{"compound": "LaPd₄Ga", "space_group": "Cmmm", "system": "tin-on-gallium substitution, dopant: Sn, 25%", "method": "HSE06", "density of states within about 0.4 eV of the Fermi energy [states/eV per atom]": 0.306}
{"compound": "Co₄Pd", "space_group": "R3̄m", "system": "(101̄1) face, d_slab = 6.6 Å", "method": "PBEsol", "E_surf [J m⁻²]": 2.51}
{"compound": "wurtzite MgSe", "space_group": "P6₃mc", "system": "antimony-on-selenium substitution, sublattice concentration 1/24", "measured": "undoped MgSe (zincblende, F-43m): band gap = 4.0 eV", "method": "PBEsol", "calculated largest Eg near the Fermi energy [eV]": 1.427, "calculated E_gap (HOMO-LUMO) [eV]": 0.301}
{"compound": "BaFe₂H₆", "space_group": "P6/mmm", "method": "PET-OMat-S (machine-learned potential)", "remark": "without LO-TO splitting", "top zone-centre optical mode [cm-1]": 1298}
{"compound": "GdCr₂Si₂", "space_group": "I4/mmm", "system": "(100) face, d_slab = 7.6 Å", "method": "PBEsol+DMFT", "maximum dynamically screened moment of a d shell in the paramagnetic state [Bohr magnetons]": 2.446, "largest unscreened (instantaneous) d-shell local moment [Bohr magnetons]": 3.055}
{"compound": "YIrZn", "space_group": "Cmcm", "system": "neutral zinc-on-iridium antisite defect, periodic cell with 36 atoms", "method": "r2SCAN", "density of states within about 0.4 eV of the Fermi energy [states/eV per atom]": 0.454}
{"compound": "RbKPb₂I₆", "space_group": "R3", "system": "neutral interstitial potassium, periodic cell with 30 atoms", "method": "r2SCAN", "remark": "doubtful", "total spin moment ms of the cell [Bohr magnetons]": 0.333, "maximum site-projected spin moment [Bohr magnetons]": 0.039}
{"compound": "Fe₂Co₄PdPt₅", "space_group": "Cm", "method": "SevenNet-l3i5 (machine-learned potential)", "cell volume per atom [A^3/atom]": 13.5}
{"compound": "Ti₂SiAsTe₂", "system": "neutral tellurium vacancy in a sheet, periodic cell with 24 atoms", "method": "HSE06", "remark": "doubtful", "electron work function [eV]": 4.66}
{"compound": "CoNi₂Sn₄", "space_group": "R3̄m", "system": "iron-on-nickel substitution, sublattice concentration 1/8", "method": "r2SCAN", "remark": "doubtful", "energy of substitution [eV]": 0.63}
{"compound": "SrAl₄O₇", "space_group": "C2/c", "system": "indium-on-strontium substitution, sublattice concentration 1/4", "method": "r2SCAN", "total spin moment ms of the cell [Bohr magnetons]": 1, "maximum site-projected spin moment [Bohr magnetons]": 0.322}
{"compound": "V₃MoN₄", "space_group": "P6̄m2", "method": "PBEsol", "density of states within about 0.4 eV of the Fermi energy [states/eV per atom]": 0.338, "mixing enthalpy with respect to P6̄m2 MoN and P6̄m2 VN [meV per atom]": -27.85}
{"compound": "Rh₃Ni", "space_group": "Pm3̄m", "system": "(111) face, d_slab = 4.3 Å", "method": "LDA", "remark": "doubtful", "electron work function [eV]": 5.39}
{"compound": "Zr8N3O2", "space_group": "C2/m", "system": "(110) surface, 5.5 Å film", "method": "PBEsol", "density of states within about 0.2 eV of the Fermi energy [states/eV per atom]": 0.884}
{"compound": "monoclinic Cu₂GeS₃", "space_group": "Cc", "measured": "band gap = 1.59 eV (exciton photoluminescence)", "method": "HSE12s", "calculated Eg [eV]": 1.67}
{"compound": "Ba₃Hf₂ZrO₉", "space_group": "P3̄m1", "system": "niobium-on-hafnium substitution, sublattice concentration 1/6", "method": "HSE06", "remark": "doubtful: it includes the strain energy of another functional's geometry", "energy of substitution [eV]": 3.38}
{"compound": "Sc₂Au₃In", "space_group": "P3̄m1", "system": "neutral scandium-on-indium antisite defect, 36-atom host supercell, chemical potentials taken from the elemental phases", "method": "PET-OMAD-S (machine-learned potential)", "defect formation enthalpy ΔHf [eV]": -0.61}
{"compound": "Ca2Pt4SnSi3", "space_group": "P-4m2", "system": "neutral Ca vacancy, 30-atom cell, from the pure elements", "method": "r2SCAN", "defect formation enthalpy ΔHf [eV]": 3.61}
{"compound": "Pd₃RhNi", "space_group": "Cm", "method": "SevenNet-l3i5 (machine-learned potential)", "K0 [GPa]": 201}
{"compound": "InGa₃N₃As", "space_group": "Cm", "system": "(010) face, d_slab = 7.0 Å", "method": "HISS", "VBM depth below vacuum [eV]": 5.92}
{"compound": "RhSbS", "space_group": "P2₁3", "system": "(001) face, d_slab = 9.0 Å", "method": "HSE06", "VBM depth below vacuum [eV]": 5.19}
{"compound": "LaTlSeTe", "space_group": "R3m", "system": "sulfur-on-tellurium substitution, dopant: S, 7.69%", "method": "PBEsol", "calculated largest Eg near the Fermi energy [eV]": 1.193, "calculated E_gap (HOMO-LUMO) [eV]": 1.193}
{"compound": "Fe5Al2", "space_group": "R-3m", "method": "r2SCAN", "calculated Eg [eV]": 0.00}
{"compound": "Ni₂AuIn₂", "space_group": "P4/mbm", "system": "(100) face, d_slab = 10.3 Å", "method": "r2SCAN+rVV10", "E_surf [J m⁻²]": 1.73}
{"compound": "MgV₂O₅", "space_group": "Cmcm", "method": "Hartree-Fock", "net magnetic moment μ [Bohr magnetons per atom]": 0.25}
{"compound": "Cu₂SiTe₃", "space_group": "Cc", "system": "(010) face, d_slab = 6.2 Å", "method": "LDA", "electron work function [eV]": 5.18}
{"compound": "SrLaAgIn", "space_group": "F-43m", "system": "(110) surface, 11.0 Å film", "method": "PBEsol", "E_surf [J m⁻²]": 0.67}
{"compound": "La₃Rh₄Ga₂", "space_group": "C2/m", "system": "(010) face, d_slab = 4.2 Å", "method": "r2SCAN", "E_surf [J m⁻²]": 1.12}
{"compound": "AlSiO₃", "space_group": "P3̄1m", "system": "(101̄0) face, d_slab = 16.4 Å", "method": "rev-vdW-DF2", "VBM depth below vacuum [eV]": 6.12}
{"compound": "K2HfZrO6", "space_group": "Cm", "method": "r2SCAN+rVV10", "remark": "doubtful: it includes the strain energy of another functional's geometry", "mixing enthalpy with respect to C2/m KHfO₃ and C2/m KZrO₃ [meV per atom]": -0.161}
{"compound": "KTe3O6F", "space_group": "R-3", "system": "Sr substituting for K, 1 in 4", "method": "HSE06", "remark": "doubtful: it includes the strain energy of another functional's geometry", "energy of substitution [eV]": -0.08}
{"compound": "WTiSi₃C₅", "space_group": "P3m1", "system": "neutral silicon vacancy (site 3 of 3), 40-atom host supercell, chemical potentials taken from the elemental phases", "method": "r2SCAN", "defect formation enthalpy ΔHf [eV]": 4.96}